Calculated properties

C2CrMo (space group P-3m1), (10-10) slab, 7.3 Å film | rev-vdW-DF2 (remark: doubtful) | E_vac − EF: 4.88 eV
NZr (space group P6_3/mmc), neutral B_i, 36-atom cell, Zr-rich | PET-OMAD-S (machine-learned potential) | E_form: 4.44 eV
Si2TiZr (space group Pmn2_1) | WC | mean density of states in a window of roughly ±0.2 eV centred on EF: 0.300 states/eV per atom
SSeW (space group P-3m1), atomically thin sheet, 2 layers | PBE+D3(BJ) (remark: doubtful) | EA: 3.29 eV
NiS2Ti (space group Imm2), (010) slab, 16.9 Å film | DFT-LDA | mean density of states in a window of roughly ±0.2 eV centred on EF: 0.509 states/eV per atom
Fe4Ni (space group I4/m) | GGA-PBEsol | a: 6.258 Å | unit cell dimension c: 2.832 Å | ρ: 8.446 g/cm3 | mean nearest-neighbour distance: 2.427 Å | shortest interatomic distance: 2.421 Å
rutile GeO2 (space group P4_2/mnm), Fe_Ge, 25% Fe | r²SCAN | calculated largest energy gap near the Fermi level: 0.431 eV | calculated energy gap between occupied and unoccupied states: 0.431 eV; vs observed: undoped GeO2 (rutile, P42/mnm): band gap = 4.68 eV (10 K, optical absorption)
NbSe4W (space group P-6m2) | SCAN | mean density of states in a window of roughly ±0.4 eV centred on EF: 0.376 states/eV per atom
AsIn2Sb (space group P3m1) | SevenNet-l3i5 (machine-learned potential) | volume per atom: 33.0 Å3/atom
Hf2O8TiV (space group P2/m) | r2SCAN+rVV10 | calculated energy gap between occupied and unoccupied states: 0.690 eV
AgCuIn4 (space group I422), (100) slab, 10.2 Å film | GGA-PBEsol (remark: doubtful) | mean density of states in a window of roughly ±0.2 eV centred on EF: 0.453 states/eV per atom
NbS4W (space group Pm), atomically thin sheet, 2 layers | PBE+D3(BJ) | E_vac − EF: 5.95 eV
beta-N4Si3, S_N (site 1 of 2), 1 in 24 | GGA-PBE (remark: doubtful: it includes the strain energy of another functional's geometry) | energy of substitution: 5.72 eV
NbO6Ta2W (space group Cm) | PET-MAD-S 1.6 (machine-learned potential) | incompressibility: 209 GPa
Sc3GaN4 (space group I4/mmm), (100) surface, 11.2 Å film | r²SCAN | specific surface energy: 1.19 J/m^2
B2 CoFe (space group Pm-3m), (110) slab, 6.0 Å film | GGA-PBE | mean nearest-neighbour distance: 2.435 Å | distance between the top and bottom atomic planes of the slab: 4.048 Å | shortest interatomic distance: 2.400 Å
C2PbSi (space group P3m1) | GGA-PBEsol | a: 3.392 Å | unit cell dimension c: 16.89 Å
HgSSeZn (space group Pmm2), Cl_Se, under +3% of biaxial strain in the (001) plane ({001} on the underlying tetragonal axes), 25% Cl | GGA-PBEsol | a: 4.137 Å | cell length b: 4.195 Å | unit cell dimension c: 5.713 Å | avg. dopant–NN distance (4 neighbors): 2.745 Å | relative change in volume per atom: 2.456 %
Cd3HgTe4 (space group P-43m) | Stillinger-Weber (force field) | volume per atom: 33.9 Å3/atom
BeCd2Mg2Te5 (space group Cm), S_Te (site 3 of 5), 1 in 15 | r²SCAN | calculated largest energy gap near the Fermi level: 1.856 eV | calculated energy gap between occupied and unoccupied states: 1.856 eV
CSi5 (space group P-6m2), Sn_Si (site 3 of 5), 1 in 30 | r²SCAN | a: 3.595 Å | unit cell dimension c: 18.21 Å | avg. dopant–NN distance (4 neighbors): 2.472 Å | relative change in volume per atom: 1.841 %
KRbMg4As2S2 (space group C222) | HSE | calculated Eg: 1.71 eV
Mg5O7Zn2 (space group C2/m), Al_Zn, 1 in 6 | r²SCAN | energy of substitution: -0.75 eV
Te2Ti (space group C2/m) | PBE+D3(BJ) | a: 6.394 Å | cell length b: 3.701 Å | unit cell dimension c: 6.370 Å | ρ: 6.677 g/cm3 | mean nearest-neighbour distance: 2.746 Å | avg. distance from Ti to its 6 NNs: 2.748 Å; vs observed: Te2Ti (hexagonal, P-3m1): density = 6.34 g/cm³